Calculated properties

Task: estimate the HSE06, on the structure from r2SCAN+rVV10 result for ZnCl<sub>2</sub>O<sub>8</sub> (P2<sub>1</sub>/c, monoclinic).
Answer: ion-clamped dielectric constant from the HSE06 hybrid functional 2.47

Q: What does HSE06, on the structure from PBEsol give for the calcium titanium oxide CaTiO<sub>3</sub> (R-3, rhombohedral)?
A: The ion-clamped dielectric constant from the HSE06 hybrid functional is 4.08.
Experiment gives CaTiO3 (Pnma) an electronic permittivity of 6 (300 K).

Task: estimate the HSE06, on the structure from r2SCAN result for LiBi(CO3)2 (R-3).
Answer: ion-clamped dielectric constant from the HSE06 hybrid functional 3.49

Q: What does HSE06, on the structure from r2SCAN+rVV10 give for Ruddlesden-Popper ZrBa<sub>2</sub>S<sub>4</sub>?
A: The ion-clamped dielectric constant from the HSE06 hybrid functional is 6.02.

Task: estimate the HSE06, on the structure from r2SCAN+rVV10 result for rock-salt SrTe (Fm-3m).
Answer: ion-clamped dielectric constant from the HSE06 hybrid functional 5.32

Q: What does HSE06, on the structure from r2SCAN+rVV10 give for K<sub>2</sub>BrCl<sub>5</sub> (P2<sub>1</sub>/c, monoclinic)?
A: The ion-clamped dielectric constant from the HSE06 hybrid functional is 3.01.

Q: What does HSE06, on the structure from r2SCAN give for CsC2O2 (C2/m)?
A: The ion-clamped dielectric constant from the HSE06 hybrid functional is 2.61.

Task: estimate the HSE06, on the structure from r2SCAN result for the rubidium tungsten rhenium oxide Rb<sub>4</sub>WRe<sub>2</sub>O<sub>12</sub> (C2, monoclinic).
Answer: ion-clamped dielectric constant from the HSE06 hybrid functional 2.38

Task: estimate the HSE06, on the structure from r2SCAN result for the rubidium gallium oxide RbGaO<sub>2</sub> (I-42d, tetragonal).
Answer: ion-clamped dielectric constant from the HSE06 hybrid functional 2.93

Q: What does HSE06, on the structure from r2SCAN give for HfO<sub>5</sub>Cl<sub>2</sub> (C2/m, monoclinic)?
A: The ion-clamped dielectric constant from the HSE06 hybrid functional is 2.35.

Q: What does HSE06, on the structure from r2SCAN+rVV10 give for the calcium beryllium chloride CaBe<sub>2</sub>Cl<sub>6</sub> (Cm, monoclinic)?
A: The ion-clamped dielectric constant from the HSE06 hybrid functional is 2.39.

Task: estimate the HSE06, on the structure from r2SCAN result for tellurite (TeO<sub>2</sub>).
Answer: ion-clamped dielectric constant from the HSE06 hybrid functional 4.31
When TeO2 (alpha, tetragonal paratellurite, P41212) is measured, the electronic permittivity is 5.38 (single crystal, along c, 300 K, FT-IR reflectance).

Q: What does HSE06, on the structure from r2SCAN give for Pb<sub>3</sub>Ti<sub>3</sub>O<sub>12</sub>B<sub>2</sub> (P31m, trigonal)?
A: The ion-clamped dielectric constant from the HSE06 hybrid functional is 4.66.

Q: What does HSE06, on the structure from r2SCAN give for trigonal NbLiO<sub>3</sub>?
A: The ion-clamped dielectric constant from the HSE06 hybrid functional is 4.57.
Experiment gives NbLiO3 (R3c) an electronic permittivity of 4.5 (single crystal, at 1060 nm, square of refractive index at 1.06 um).

Q: What does HSE06, on the structure from r2SCAN give for the cesium rubidium lutetium fluoride Cs<sub>2</sub>RbLuF<sub>6</sub> (Fm-3m, cubic)?
A: The ion-clamped dielectric constant from the HSE06 hybrid functional is 2.08.

Q: What does HSE06, on the structure from r2SCAN give for La<sub>2</sub>GeF<sub>2</sub> (P-3m1, trigonal)?
A: The ion-clamped dielectric constant from the HSE06 hybrid functional is 9.04.